Simulation summary

Calculations on La2MnNbO6 in P2_1/c, no. 14 with r²SCAN yield a formation energy per atom of -3.12 eV per atom.

With r²SCAN, we obtain for TlBa4Cu3O8 in P4/mnc a formation energy per atom of -1.80 eV per atom.

Calculations on TiZn2 in P6_3/mmc, no. 194 with PBE yield a formation energy per atom of -0.20 eV per atom.

Calculations on CaNiF5 in C2/c, no. 15 with r2SCAN+U yield a formation energy per atom of -2.89 eV per atom.

Calculations on NbVSi4 in P6_422, no. 181 with r²SCAN yield a formation energy per atom of -0.46 eV per atom.

With r²SCAN, we obtain for UCuSn in P6_3mc, no. 186 a formation energy per atom of -0.22 eV per atom.

With r2SCAN+U, we obtain for Ni3Sc2O6 in C2/m a formation energy per atom of -2.39 eV per atom.

Calculations on Cs2LiCo(CN)6 in Fm-3m, no. 225 (spin-restricted) with r2SCAN+rVV10 yield a formation energy per atom of -0.27 eV per atom.

Calculations on silver(I) carbonate in P2_1/m, no. 11 with r2SCAN+rVV10 yield a formation energy per atom of -0.87 eV per atom. As measured, it has a formation enthalpy of -505.8 kJ/mol, or -0.8737 eV/atom (powder, 298 K, standard thermochemical value).

Calculations on protoenstatite (magnesium metasilicate) with r²SCAN yield a formation energy per atom of -3.06 eV per atom. Experiment gives it a formation enthalpy of -3086.2 kJ/mol for Mg2Si2O6 (protoenstatite, 298 K).

With r²SCAN, we obtain for NaMn2CuAs2 in P4/nmm a formation energy per atom of -0.44 eV per atom.

Calculations on rubidium tin trichloride in P6_3mc, no. 186 (spin-restricted) with r²SCAN yield a formation energy per atom of -1.57 eV per atom.